DFT results

When TiH2 (Fm-3m) is measured, a = 4.454 Å (high-temperature form, above 37 C).
Task: estimate the revTPSS result for delta-TiH₂ in Fm3̄m, No. 225.
Answer: lattice parameter along the a axis 4.405 Å

As measured, CdTe (F-43m) has a = 6.486 Å (zinc-blende).
Q: What does rVV10 give for cadmium telluride (CdTe)?
A: The lattice parameter along the a axis is 6.630 Å.

In the lab, Mn2VAl (Fm-3m) shows a = 5.897 Å.
Q: What does revTPSS give for Heusler Mn₂VAl in Fm3̄m, No. 225?
A: The lattice parameter along the a axis is 5.762 Å.

In the lab, SeO2 (P42/mbc) shows a = 8.335, c = 5.06 Å (173 K, diffraction).
Q: What does r2SCAN+D4 give for SeO₂ in P4₂/mbc, No. 135?
A: The lattice parameter along the a axis is 8.327 Å and the lattice constant c is 5.072 Å.

When PtSb2 (Pa-3) is measured, a = 6.43 Å (cubic).
Q: What does HSE06 give for pyrite-type PtSb₂ in Pa3̄, No. 205?
A: The lattice parameter along the a axis is 6.456 Å.

Experiment gives V4O7 (P-1) a = 5.504 Å (four-circle X-ray diffraction, on the paper's own axes).
Task: estimate the BLYP result for vanadium oxide (V₄O₇) in P1̄, No. 2.
Answer: lattice parameter along the a axis 5.608 Å, length of lattice vector b 6.883 Å, lattice constant c 7.111 Å, α 64.30 °, unit cell parameter beta 70.55 ° and unit-cell parameter γ 75.11 °

Measurements on GdN (Fm-3m) find a = 4.98 Å (rocksalt).
Task: estimate the rev-vdW-DF2 result for GdN in Fm-3m.
Answer: lattice parameter along the a axis 4.961 Å

In the lab, LuPtBi (F-43m) shows a = 6.58 Å (half-Heusler (MgAgAs type), single crystal, X-ray diffraction).
Task: estimate the BLYP result for half-Heusler LuPtBi in F-43m.
Answer: lattice parameter along the a axis 6.799 Å

Experimentally, EuS (Fm-3m) has a = 5.968 Å.
Task: estimate the r2SCAN result for rock-salt EuS.
Answer: lattice parameter along the a axis 5.861 Å

When MgB4 (Pnma) is measured, a = 5.464, b = 4.428, c = 7.472 Å (diffraction, on the paper's own axes).
Q: What does MS2 give for MgB4 in Pnma?
A: The lattice parameter along the a axis is 5.443 Å, the length of lattice vector b is 4.372 Å and the lattice constant c is 7.404 Å.

In the lab, Cu2SnS3 (Cc) shows a = 6.653, b = 11.537, c = 6.665 Å (single crystal, single-crystal X-ray diffraction, on the paper's own axes).
Q: What does HSE06 give for Cu2SnS3 in Cc?
A: The lattice parameter along the a axis is 6.679 Å, the length of lattice vector b is 11.583 Å, the lattice constant c is 6.696 Å and the unit cell parameter beta is 109.45 °.

Task: estimate the PBE0 result for Pb4FeSb6S14 in P21/c.
Answer: lattice parameter along the a axis 4.093 Å, length of lattice vector b 19.463 Å, lattice constant c 15.782 Å and unit cell parameter beta 92.27 °

Experiment gives PrFe4P12 (Im-3) a = 7.815 Å (filled skutterudite).
Q: What does RPBE give for filled skutterudite PrFe₄P₁₂?
A: The lattice parameter along the a axis is 7.869 Å.

As measured, CaTe (Fm-3m) has a = 6.358 Å (cubic).
Task: estimate the r2SCAN-L result for rock-salt CaTe in Fm3̄m, No. 225.
Answer: lattice parameter along the a axis 6.357 Å

Measurements on ThSi2 (P6/mmm) find a = 4.136, c = 4.126 Å (AlB2 type, low-temperature form).
Q: What does r2SCAN-L give for ThSi2 in P6/mmm?
A: The lattice parameter along the a axis is 4.119 Å and the lattice constant c is 4.172 Å.

When Co2MnGe (Fm-3m) is measured, a = 5.74 Å (L2_1 Heusler).
Q: What does vdW-DF2 give for full-Heusler Co₂MnGe?
A: The lattice parameter along the a axis is 5.872 Å.

In experiments on GdIn3 (Pm-3m), a = 4.606 Å (powder, 297 K, X-ray diffraction).
Task: estimate the r2SCAN result for the Gd-In compound GdIn₃ in Pm3̄m, No. 221.
Answer: lattice parameter along the a axis 4.643 Å

In the lab, LaCuOTe (P4/nmm) shows a = 4.181, c = 9.344 Å.
Q: What does LAK give for LaCuOTe in P4/nmm, No. 129?
A: The lattice parameter along the a axis is 4.228 Å and the lattice constant c is 9.638 Å.

Measurements on MnSO4 (Cmcm) find a = 5.267, b = 8.046, c = 6.848 Å (diffraction, on the paper's own axes).
Task: estimate the MS2 result for MnSO₄ in Cmcm, No. 63.
Answer: lattice parameter along the a axis 5.269 Å, length of lattice vector b 8.073 Å and lattice constant c 6.810 Å

Measurements on As2O3 (P21/c) find a = 4.546, b = 13.001 Å (X-ray diffraction, on the paper's own axes).
Task: estimate the r2SCAN result for claudetite I (As₂O₃).
Answer: lattice parameter along the a axis 4.581 Å, length of lattice vector b 13.176 Å, lattice constant c 6.826 Å and unit cell parameter beta 127.69 °

In the lab, B6P (R-3m) shows a = 5.99, c = 11.84 Å (rhombohedral).
Q: What does revPBE give for B₆P in R3̄m, No. 166?
A: The lattice parameter along the a axis is 6.019 Å and the lattice constant c is 11.913 Å.

Experiment gives KNb3O8 (Cmcm) a = 3.799, b = 21.16, c = 8.903 Å (diffraction, on the paper's own axes).
Task: estimate the PBE+D3 result for potassium niobium oxide (KNb₃O₈) in Cmcm, No. 63.
Answer: lattice parameter along the a axis 3.804 Å, length of lattice vector b 21.322 Å and lattice constant c 8.980 Å

When MgS (F-43m) is measured, a = 5.62 Å (zincblende).
Q: What does LAK give for zinc-blende MgS?
A: The lattice parameter along the a axis is 5.660 Å.

In experiments on Pd3Si (Pnma), a = 5.735, b = 7.555, c = 5.26 Å (diffraction, on the paper's own axes).
Q: What does AM05 give for palladium silicide (Pd₃Si) in Pnma, No. 62?
A: The lattice parameter along the a axis is 5.731 Å, the length of lattice vector b is 7.532 Å and the lattice constant c is 5.240 Å.